Calculated properties

| crystal | symmetry | system | method | remark | result | experiment |
|---|---|---|---|---|---|---|
| SiO2: α-quartz with 1 N and 2 Si added, and 1 O removed, in charge state −1, structure 9ffeb9 | - | - | Our DFT code (PBEsol) | - | total energy change from the initial state -5.76 eV | - |
| Cs2LiScBr6:Cr³⁺ at 2.5 GPa | - | - | embedded-cluster CASCI(3,5) on r2SCAN orbitals | - | E(²E_g) 1.654 eV; Stokes shift ΔE_S(⁴T_2) 0.271 eV; emission photon energy 1.016 eV | - |
| Ba4PtO6 | R-3c | - | r2SCAN | - | net spin moment 0.0 Bohr magnetons per atom | - |
| CuInTe2 | I-42d | - | HSE06 | - | calculated smallest direct gap 1.04 eV; crystallographic density D_x 5.89 g/cm^3; energy above the convex hull of competing phases -66 meV/atom | band gap 1.06 eV, density 6.1 g/cm³ (chalcopyrite) |
| B2 TiRe (110) surface | - | - | PBE | - | γ_surf 2.7 J/m^2 | - |
| ThGeS (0001) surface | P-3m1 | - | r2SCAN+rVV10 | - | γ_surf 0.1 J/m^2 | - |
| MoSe2 with 10% WSe2, doped with 10^19.2 cm⁻³ Nb, grown at 875 °C with anion share 0.75 | - | - | VASP (PBEsol with hybrid band edges) | - | acceptor level measured from the valence-band edge 0.146 eV; log10 concentration at the solubility limit (at./cm³) 20.55; thermodynamic supersaturation -0.713 eV | - |
| La2HfSe5 | Pbam | - | HSE06 | - | calculated E_gap 0.5 eV | - |
| Rh electrode on GaP(110) with a spacer of AlP 1 planes thick | - | - | PBEsol | - | log10 of the mid-gap state density 13.94 per eV and cm²; W_sep 2.05 J/m^2 | - |
| BaThS3 | Pnma | P_S defect | the study of a defect (r2SCAN+rVV10, against HSE06's band edges) | - | emission peak energy 1.44 eV; classical capture barrier 0.99 eV | - |
| Ag2S | Cmcm | - | r2SCAN+rVV10 | - | crystallographic density D_x 7.09 g/cm^3; energy above the convex hull of competing phases -46 meV/atom; cohesion energy 3.25 eV/atom | Ag2S (P21/c): cohesive energy 3.03 eV per atom (heats of formation); Ag2S (acanthite, P21/c): density 7.2 g/cm³ (printed as specific gravity) |
| Ca2CuNiN2 | Pmmm | - | r2SCAN | - | formation energy from the elements -0.7 eV/atom | - |
| TlPb2Cl7 (40-1) surface | C2/m | - | r2SCAN+rVV10 | may be polar | γ_surf 0.2 J/m^2 | - |
| Nb Σ3(112) grain boundary co-doped with B and H | - | - | VASP (PBEsol) | - | interfacial energy of the grain boundary -0.156 J/m^2; segregation energy E_seg -0.337 eV per solute; GB expansion δz 0.414 Å | - |
| Pt2Hg | Fd-3m | - | PBE | - | formation energy from the elements 0.1 eV/atom | - |
| CsAsO3 | R-3 | - | HSE06 | - | calculated smallest direct gap 4.56 eV | - |
| In2O3: In2O3 with 1 Ga, 1 O and 1 H added, and 1 In removed, in charge state +1, structure e79d86 | - | - | Our DFT code (PBEsol) | - | total energy change from the initial state -0.29 eV | - |
| YbCuC | C2/m | - | r2SCAN+rVV10 | - | formation energy from the elements -0.2 eV/atom | - |
| PdGa | Pm-3m | - | r2SCAN | - | formation energy from the elements -0.6 eV/atom | PdGa (P213): formation enthalpy -0.7421 eV/atom (powder, direct synthesis calorimetry) |
| Br\|Si3\|CN at +1.5% strain with 17×10¹² holes per cm² | - | - | Quantum ESPRESSO (PBE, charged gate) | - | electric-field-induced band gap shift 21 meV; SiO₂-equivalent thickness of the total gate capacitance 1.38 nm | - |
| AcIn (111) surface | Pm-3m | - | r2SCAN+rVV10 | - | work function 3.4 eV | - |
| Hf2CS2 | R-3m | - | r2SCAN | - | net spin moment 0.0 Bohr magnetons per atom | - |
| Ca4OF6 | P42/nmc | - | r2SCAN | - | formation energy from the elements -4.0 eV/atom | - |
| ZnBeS2 | P-4m2 | - | r2SCAN | - | net spin moment 0.0 Bohr magnetons per atom | - |
| BeMoO4 | I-4 | - | r2SCAN | - | crystallographic density D_x 2.44 g/cm^3; energy above the convex hull of competing phases 13 meV/atom; cohesion energy 5.82 eV/atom | - |
| ZnBe2S3 | Imm2 | - | r2SCAN | - | net spin moment 0.0 Bohr magnetons per atom | - |
| BaSrSi2O6 | P2_1 | - | r2SCAN | - | volume 15 Å³ per atom | - |
| Mg3NF3 | Pm-3m | - | r2SCAN+rVV10 | - | volume 11 Å³ per atom | volume 10.71 Å³/atom (diffraction) |
| CH3SiH2N(CH3)2 at 300 °C | - | - | PySCF (B3LYP, small basis) | - | ΔE_r on the oxide surface -0.61 eV; log₁₀(selectivity for oxide) 7.61; base-10 logarithm of the coverage fraction on the slower surface -7.13 | - |
| Sn3Sb2Se6 | Pnma | - | r2SCAN | - | crystallographic density D_x 5.65 g/cm^3; energy above the convex hull of competing phases 22 meV/atom; cohesion energy 3.09 eV/atom | - |
| CaPtF6 | R-3 | - | an optimally tuned hybrid (PBE-based, with a spin-orbit correction) | - | calculated smallest vertical gap minus fundamental gap at the optimally tuned hybrid level 0.06 eV | - |
| CaBeZnAs2 | P2/m | - | r2SCAN+rVV10 | - | crystallographic density D_x 4.61 g/cm^3; energy above the convex hull of competing phases 22 meV/atom; cohesion energy 3.55 eV/atom | - |